First-principles data

OFR2 gives trigonal TaSn3Se8 (tantalum tin selenide) [P-3m1] a density of states within about 0.4 eV of the Fermi level of 0.217 states/eV per atom.

WC predicts that cubic Ba2RuFeO6 (barium ruthenium iron oxide) [Fm-3m] has a density of states within about 0.2 eV of the Fermi level of 0.725 states/eV per atom, a spin polarisation near the Fermi level of 57.57 % and a largest spin moment on one atom of 3.630 μB.

MGGAC predicts that RbKHgTe [F-43m] has a theoretical smallest direct gap of 2.569 eV.

PET-MAD-S 1.6 (machine-learned potential) predicts that orthorhombic Ag5Si (silver silicide) [Amm2] (+3% [100] uniaxial strain) has a volume of 17.1 Å³ per atom.

GGA-PBEsol predicts that tetragonal Mg2 S4 Se1 Zn3 [I-4m2] has an energy of formation of -1.00 eV per atom.

DFT-LDA gives PdPt4 [C2/m] (-1% uniaxial strain along [010]) a density of states within about 0.2 eV of the Fermi level of 1.894 states/eV per atom.

GGA-PBEsol predicts that WP2 [Cmc21] has a volume of 14.5 Å³ per atom. Measurements on it find a volume of 14.64 Å³/atom (diffraction).

MS1 gives tetragonal Ge3 Pb6 Sn1 [I-4m2] a volume of 35.0 Å³ per atom.

HSEsol gives Xe [Fm-3m] a theoretical band gap of 7.32 eV. As measured, Xe (solid, Fm-3m) has a band gap of 9.28 eV (exciton absorption spectrum).

MS-B86bl gives CoPd2 [Immm] (+2.25% biaxial strain in the (001) plane) a theoretical band gap of 0.00 eV.

HSE gives monoclinic Bi3 S3 Sb1 [P2_1/m] ((100) plane strained biaxially by -1%) a theoretical band gap of 1.04 eV.

revM06 predicts that trigonal InScN2 (indium scandium nitride) [P-3m1] (P-3m1-type order, 50% pairs of dissimilar atoms) has a theoretical band gap of 3.71 eV.

MACE-MPA-0 (machine-learned potential) predicts that cubic W-Ir-Rh compound W6IrRh [Pm-3] has a shear modulus (Hill average) of 105.2 GPa, a Young's modulus (Hill average) of 286.6 GPa, an elastic constant C11 of 540.6 GPa, an elastic constant C12 of 249.4 GPa, an elastic constant C44 of 84.47 GPa and a Poisson's ratio (Hill average) of 0.362.

OFR2 gives tetragonal Y-Ru-Ni compound Y4RuNi3 [I4/mmm] (I4/mmm-type order, 50% pairs of dissimilar atoms) (remark: doubtful: it includes the strain energy of another functional's geometry) an energy of formation of -0.34 eV per atom.

PET-OMat-S (machine-learned potential) predicts that NiGaSe2 [P-4m2] has a bulk modulus of 62 GPa.

GGA-PBEsol gives monoclinic sodium ferrite [P2/c] an energy of formation of -1.40 eV per atom. Experiment gives Na2Fe2O4 (phase not stated) a formation enthalpy of -1330.5 kJ/mol (298 K).